crystal & symmetry & system & theory & volume [Å3/atom] & experiment \\
\hline
Pt2CuB & Imma, #74 & - & HSE06 & 12.8 & - \\
Ti3MoC3N & R3m, #160 & - & PET-OMat-S (machine-learned potential) & 10.1 & - \\
HfTiMnCo & P4mm, #99 & - & PBEsol & 13.8 & - \\
Ca3Zn2P4 & C2/m, #12 & - & PBEsol & 19.6 & - \\
VZr2Se6 & P-31m, #162 & - & r2SCAN+D3(BJ) & 23.8 & - \\
ilmenite-type ZnGeO3 & R-3 & +1.2% biaxial strain in the (0001) plane & PET-OMat-S (machine-learned potential) & 10.5 & - \\
Ag2HgGeSSe3 & Cm & +1% biaxial strain in the (001) plane & PET-OMAD-S (machine-learned potential) & 25.0 & - \\
ordered Ba0.5Sr0.5Sc2S2Se2 & C222, #21 & at 4 GPa & PBEsol & 24.9 & - \\
ordered In0.75Al0.25P0.75As0.25 & Cm, #8 & - & r2SCAN & 24.9 & - \\
ordered In0.5Al0.5P & P3m1, #156 & +1.5% biaxial strain in the (0001) plane & LDA & 22.7 & - \\
YAlGe & Cmcm, #63 & - & PET-OMat-S (machine-learned potential) & 22.6 & volume 20.31 Å³/atom (diffraction) \\
Ti2RhSi2 & P4/mbm, #127 & - & optB88-vdW & 14.7 & - \\